Simulation summary

Formula, Space group, Case, Theory, Remark, Result, experimental value
Al2NbSbO8, Cm, -, r2SCAN, doubtful, hole conductivity effective mass (directional harmonic mean) 3.723 mₑ, -
GaAlAs2, F-43m, -, GFN1-xTB (tight binding), -, cell volume per atom 22.8 Å3/atom, -
ordered Ta0.5Nb0.5N, Pmmn, -, PBEsol, -, DOS within ~0.4 eV of EF 0.183 states/eV per atom; E − E(Pmma ordering) -0.463 meV per atom, -
Cd2ZnS3, Imm2, -, HSE06@PBE, -, calculated smallest direct gap 2.321 eV, -
Na2TiMoO6, R3, -3% biaxial strain in the (0001) plane, PBEsol, -, strain energy per atom 17.94 meV per atom; half-trace of the in-plane stress tensor (compression negative) -8.652 GPa, -
ZrNb5, P2/m, +0.75% uniaxial strain along [010], MACE-MPA-0 (machine-learned potential), -, strain energy per atom 0.150 meV per atom; uniaxial normal stress (compression negative) 0.336 GPa, -
Au3TaS2Te2, Cmm2, -, PBE, -, calculated smallest direct gap 1.222 eV, -
PdPt3, P4/mmm, on the lattice of PdNi3, PW91, -, calculated band-gap energy 0.00 eV, -
Al3N2P, P3m1, -, PET-OMat-S (machine-learned potential), -, formation enthalpy -0.88 eV atom⁻¹, -
Zr10AlPb6Sn, P-31m, +2.25% uniaxial strain along [11-20], r2SCAN, -, DOS within ~0.4 eV of EF 0.576 states/eV per atom; strain energy per atom 5.617 meV per atom; uniaxial normal stress (compression negative) 3.481 GPa, -
GaAl2AsSb2, P3m1, -, LDA, -, polycrystalline transverse sound velocity 2.724 km s⁻¹; elastic Debye temperature θD 302.4 K, -
ScAlO3, R3c, -, MACE-MPA-0 (machine-learned potential), -, lowest q = 0 optical phonon frequency ν_opt (minus sign if imaginary) 224.9 cm-1, -
ordered Cd0.5Hg0.5Te, P3m1, +1% biaxial strain in the (0001) plane, PBEsol, -, cell length a 4.631 Å; c-axis length 7.460 Å; density 6.810 g/cm^3; ⟨dNN⟩ 2.820 Å; min. Hg–1NN distance 2.829 Å; maximum first-shell Hg–neighbour separation r_max 2.830 Å, -
TiTaVSi6, P2, -, MACE-MPA-0 (machine-learned potential), -, cell volume per atom 13.8 Å3/atom, -
ordered W0.75Mo0.25Te2, P-6m2, -, r²SCAN+rVV10, -, calculated smallest direct gap 0.958 eV, -
BaSrZr2O6, Amm2, -, PBE, -, cell volume per atom 14.8 Å3/atom, -
InGaO3, Cm, -, PBE, -, cell volume per atom 12.5 Å3/atom, InGaO3 (P63/mmc): volume 11.42 Å³/atom (diffraction)
PbSc2NbO6, R32, -, PBE, -, density 6.061 g/cm^3; ⟨dNN⟩ 2.022 Å; cell length a 5.720 Å; c-axis length 14.10 Å; mean distance d_avg of the 3 nearest atoms from the Pb site 2.412 Å, -
ordered In0.5Ga0.5P, P3m1, "+4.5% biaxial strain in the (0001) plane, other dimensions held", PET-OMat-S+D3(BJ) (machine-learned potential), without LO-TO splitting, maximum zone-center phonon frequency (no LO-TO splitting) 337 cm-1, "unstrained In0.5Ga0.5P (alloy, F-43m): highest zone-centre phonon 372 cm⁻¹ (infrared transmission)"
Hf3ScN4, Pm-3m, on the lattice of Hf3TiN4, r2SCAN, -, ⟨dNN⟩ 2.230 Å; mean distance d_avg of the 6 nearest atoms from the Sc site 2.230 Å, -
fcc Cu, -, -, PBE, -, cell volume per atom 12.0 Å3/atom, volume 11.50 Å³/atom (diffraction)
MgZn3SnO6, R3m, -1% uniaxial strain along [1-100], SevenNet-l3i5 (machine-learned potential), -, strain energy per atom 0.452 meV per atom; uniaxial normal stress (compression negative) -1.169 GPa, -
Rb2Cr2Al2O7, P-3m1, -, r2SCAN, -, maximum site-projected spin moment 2.790 Bohr magnetons, -
InGa, I-4m2, -, PBE, -, cell volume per atom 24.0 Å3/atom, -
YScO3, P63/mmc, +0.8% uniaxial strain along [1-100], PBE, doubtful, hole conductivity effective mass (directional harmonic mean) 1.418 mₑ, -
Pb2Si3C4Ge, P3m1, +1.5% biaxial strain in the (0001) plane, revPBE, -, DOS within ~0.2 eV of EF 0.159 states/eV per atom, -
HfO2, P42/nmc, +0.8% uniaxial strain along [100], GW (G0W0@PBE), -, calculated band-gap energy 6.11 eV, HfO2 (phase not stated): band gap 6.0 eV (gate dielectric)
RbLaS2, R-3m, +0.8% uniaxial strain along [0001], HSE06@PBE, -, calculated band-gap energy 3.54 eV, "RbLaS2 (R-3m): band gap 3.84 eV (doped, band edge in photoluminescence excitation)"
Sn2SiGeO8, Immm, -, PBE, doubtful, calculated band-gap energy 1.12 eV, -
Sn2Cd2Se3Te, Pmmm, +0.75% biaxial strain in the (001) plane, PET-OMAD-S (machine-learned potential), -, strain energy per atom 0.823 meV per atom; half-trace of the in-plane stress tensor (compression negative) 0.675 GPa, -
PdPt3SiGe3, Pm, -1% biaxial strain in the (001) plane, PBE, -, DOS within ~0.2 eV of EF 0.297 states/eV per atom, -
BaSrO2, R-3m, -4.5% biaxial strain in the (0001) plane, PBEsol+D3(BJ), -, cell volume per atom 17.2 Å3/atom, -